Simulation summary

2H-zinc monosulfide (uniaxial strain ∥ [0001]: +0.8%) was studied in LDA, where its cell volume per atom equals 19.0 Å³/atom. In experiments on unstrained ZnS (P63mc), the volume is 19.81 Å³/atom (diffraction).
TiWMoAl (F-43m) was studied in r2SCAN, where its cell volume per atom equals 15.5 Å³/atom.
Within PBEsol, CaCo2Ge2 (I4/mmm) is found to have a cell volume per atom of 15.7 Å³/atom.
6H-SiC (P63mc) (+0.8% uniaxial strain along [0001]) was studied in MEAM (force field), where its cell volume per atom equals 10.4 Å³/atom. In the lab, unstrained SiC (6-layer polytype, P63mc) shows a volume of 10.36 Å³/atom (diffraction).
AlBNP (P3m1) (+0.8% isotropic strain within the (0001) plane) was studied in PW91, where its cell volume per atom equals 11.9 Å³/atom.
rocksalt burnt lime (Fm-3m) (20 GPa) was studied in PBE+D3, where its cell volume per atom equals 12.1 Å³/atom. Measurements on CaO (Fm-3m) at ambient pressure find a volume of 13.97 Å³/atom (293 K, diffraction).
beryllium (P63/mmc) (5 GPa) was studied in PBEsol, where its cell volume per atom equals 7.5 Å³/atom. Experimentally, Be (P63/mmc) at ambient pressure has a volume of 8.11 Å³/atom (diffraction).
Within PBEsol+D3, sellaite (magnesium difluoride) is found to have a cell volume per atom of 11.1 Å³/atom. When MgF2 (P42/mnm) is measured, the volume is 10.88 Å³/atom (diffraction).
Within vdW-DF2, ordered K0.75Li1.25S (P-43m) is found to have a cell volume per atom of 24.2 Å³/atom.
Within TPSS, wurtzite AlN (P63mc) (+0.75% uniaxial strain along [11-20]) is found to have a cell volume per atom of 10.6 Å³/atom. In experiments on unstrained AlN (P63mc), the volume is 10.43 Å³/atom (diffraction).
hexagonal close-packed zirconium was studied in PBEsol, where its cell volume per atom equals 22.5 Å³/atom. As measured, it has a volume of 23.28 Å³/atom (diffraction).
Within r2SCAN, ordered Hf0.5Ti0.5C (P4/mmm) is found to have a cell volume per atom of 11.4 Å³/atom.
B1 lanthanum monotelluride (-4.5% isotropic strain within the (111) plane) was studied in MACE-MPA-0 (machine-learned potential), where its cell volume per atom equals 33.2 Å³/atom. As measured, unstrained LaTe (Fm-3m) has a volume of 33.11 Å³/atom (diffraction).
Within PET-OMAD-S (machine-learned potential), ordered CsI0.25Br0.75 (Im-3m) is found to have a cell volume per atom of 40.2 Å³/atom.
AuAgZn2 (Fm-3m) was studied in LDA, where its cell volume per atom equals 14.7 Å³/atom. As measured, it has a volume of 15.60 Å³/atom (diffraction).
Within PBEsol, molybdenum monophosphide (P-6m2) (8 GPa) is found to have a cell volume per atom of 13.7 Å³/atom. As measured, MoP (P-6m2) at ambient pressure has a volume of 14.35 Å³/atom (diffraction).
Within PBEsol, HfZrGeSi (P4/mmm) is found to have a cell volume per atom of 19.2 Å³/atom.
YMgGe (P63/mmc) was studied in r2SCAN, where its cell volume per atom equals 21.6 Å³/atom.
B2 MgAu (uniaxial strain ∥ [001]: -1.6%) was studied in PET-OMat-S (machine-learned potential), where its cell volume per atom equals 18.0 Å³/atom. Experimentally, unstrained MgAu (Pm-3m) has a volume of 17.48 Å³/atom (diffraction).
dhcp metallic silver (5 GPa) was studied in LDA, where its cell volume per atom equals 15.8 Å³/atom. In the lab, Ag (P63/mmc) at ambient pressure shows a volume of 18.04 Å³/atom (diffraction).
Within PET-OMAD-S (machine-learned potential), CaNi2Si2 (I4/mmm) is found to have a cell volume per atom of 14.9 Å³/atom.
sodium acid fluoride (R-3m) (2 GPa) was studied in LDA, where its cell volume per atom equals 10.5 Å³/atom. In experiments on NaHF2 (R-3m) at ambient pressure, the volume is 11.98 Å³/atom (diffraction).
Within LDA, fergusonite lanthanum orthoniobate is found to have a cell volume per atom of 13.2 Å³/atom. In the lab, LaNbO4 (C2/c) shows a volume of 13.85 Å³/atom (diffraction).
AlB2-type titanium diboride was studied in PBE, where its cell volume per atom equals 8.6 Å³/atom. In the lab, it shows a volume of 8.59 Å³/atom (diffraction).